crystal	space group	measured	functional	V/N [Å³/atom]
Cs$_{2}$Sn$_{2}$BrCl$_{5}$	Pmc2$_{1}$	-	r²SCAN+rVV10	34.4
Hf$_{6}$RuSn$_{2}$	P$\bar{6}$2m	-	r²SCAN	21.0
Bi$_{4}$SnTe$_{7}$	P$\bar{3}$m1	-	rev-vdW-DF2	34.4
Hg$_{3}$Se$_{2}$Cl$_{2}$	I2$_{1}$3	volume = 26.56 Å³/atom (diffraction)	r²SCAN+rVV10	26.5
BaBrCl	F-43m	-	r²SCAN+rVV10	35.0
chalcopyrite LiInTe2	I-42d	-	r²SCAN+rVV10	32.7
Al(OH)$_{3}$	P$\bar{1}$	Al(OH)3 (P21/c): volume = 7.39 Å³/atom (diffraction)	r²SCAN+D4	7.3
Li2AlB2	R-3m	-	PBE	12.4
SrNF	P-3m1	-	rev-vdW-DF2	17.1
CaTaN$_{2}$	Pmmn	-	r²SCAN	12.0
H2B2P2O7	C2	-	r²SCAN	10.7
Tb$_{2}$CdTl$_{3}$	Cmmm	-	PBEsol	25.1